First-principles data

MgSc3Pd2 [P4/mmm] by PET-MAD-S 1.6 (machine-learned potential) (remark: without LO-TO splitting) -> highest-frequency Γ mode without LO–TO splitting 265 cm^-1
LiMn3S4F2 [P-3m1] by LDA (remark: doubtful: it includes the strain energy of another functional's geometry) -> formation energy -1.18 eV atom⁻¹
InGaAl2P2Sb2 [P2] by GGA-PBEsol (remark: without LO-TO splitting) -> highest-frequency Γ mode without LO–TO splitting 377 cm^-1
ordered Sr0.5Ca0.5O [I41/amd] by GGA-PBEsol -> n_avg (long-wavelength limit, mean over directions) 1.969, signed birefringence (n_ε − n_ω) 0.001
PbCdTe2 [P3m1] by r2SCAN+rVV10 -> lowest optical phonon frequency at Γ (imaginary shown as negative) 11.53 cm^-1
ordered In0.5Al0.5P [P3m1] by PBEsol+D3(BJ) -> calculated minimum vertical band gap 1.704 eV; vs measured: In0.5Al0.5P (alloy, F-43m): smallest direct gap = 2.69 eV (film, 5 K)
ZrTiAg [I4mm] by PET-OMat-S (machine-learned potential) -> lowest optical phonon frequency at Γ (imaginary shown as negative) 114.6 cm^-1
ordered Mg0.75Hg0.25S [Cmmm] by HSE (remark: doubtful: two programs disagree under PBEsol) -> lowest optical phonon frequency at Γ (imaginary shown as negative) 62.12 cm^-1
Rb2LuGaCl6 [R-3] by GGA-PBEsol -> maximum zone-centre phonon frequency ω_max of the modelled cell 274.5 cm^-1
SrTaPt [P4/nmm] by LAK -> calculated bandgap energy 0.00 eV
Ti6PdPt [Pm-3], +1.5% biaxial strain in the (110) plane by HSE -> lowest optical phonon frequency at Γ (imaginary shown as negative) 122.2 cm^-1
TaNbCo2Si2 [P-4m2], +1.5% (001) biaxial strain by GGA-PBEsol -> V/N 14.7 Å^3/atom
HfAuPtZn [F-43m] by LDA -> formation energy -0.66 eV atom⁻¹
TaHfSi [Fmmm] by r²SCAN -> V/N 17.1 Å^3/atom
LiMgBi [P63mc] by r²SCAN -> hole eff. mass (directional harmonic avg.) 0.125 m0
LaPd2GeSi [I4mm], in the LaCu2GeSi lattice by SevenNet-l3i5 (machine-learned potential) (remark: without LO-TO splitting) -> highest-frequency Γ mode without LO–TO splitting 347 cm^-1
TaNb2MoP4 [P3m1] by PET-OMAD-S (machine-learned potential) -> lowest optical phonon frequency at Γ (imaginary shown as negative) 106.5 cm^-1
Co3TlAl2 [P4/mmm] by GGA-PBEsol -> lowest optical phonon frequency at Γ (imaginary shown as negative) 85.13 cm^-1
HfTiPd2W2 [Imm2], +2.25% strain applied along the [010] axis by HSE12s -> lowest optical phonon frequency at Γ (imaginary shown as negative) -41.17 cm^-1
TiTa3V2N6 [R32], in the TiTa3Nb2N6 lattice by r²SCAN -> electrical resistivity at 300 K 75.6 μΩ-cm
Y2B2O4SeS [Cm] by r2SCAN+D3(BJ) -> relative permittivity ε_r (electronic contribution, averaged over directions) 3.781, n_avg (long-wavelength limit, mean over directions) 1.944
CsRbAu2Te2Se4 [C2] by r²SCAN -> V/N 34.3 Å^3/atom
Ti2V3C4 [C2/m] by BLYP (remark: doubtful: it includes the strain energy of another functional's geometry) -> formation energy -0.70 eV atom⁻¹
Na2YScS4 [P-3m1] by MS-PBEl -> formation energy -1.85 eV atom⁻¹
Li2IrGa [F-43m] by GGA-PBEsol -> electron-phonon mass enhancement parameter λ 0.269, electronic mean free path at room temperature 15.88 nm
Cu3NbS3Se [R3m] by GGA-PBEsol -> conduction-band effective mass 1.17 m0
In6P3AsSb2 [P3m1] by LDA -> V/N 28.2 Å^3/atom
Rb2ZnGeSe4 [I-42m], -1% (100) biaxial strain by DD-RSH-CAM -> calculated minimum vertical band gap 3.731 eV
Sc4Sb2AsTe [Cmmm], on the lattice of Sc4Bi2AsTe by HISS -> lowest optical phonon frequency at Γ (imaginary shown as negative) 74.94 cm^-1
Rh3PtGa2 [P-3m1], in the Rh3NiGa2 lattice by PET-OMat-S (machine-learned potential) (remark: without LO-TO splitting) -> highest-frequency Γ mode without LO–TO splitting 252 cm^-1
In3Al2AsSb4 [R3m] by optB88-vdW -> formation energy -0.17 eV atom⁻¹
Zr3SnH [Pm-3m] by MACE-MPA-0 (machine-learned potential) (remark: without LO-TO splitting) -> highest-frequency Γ mode without LO–TO splitting 1035 cm^-1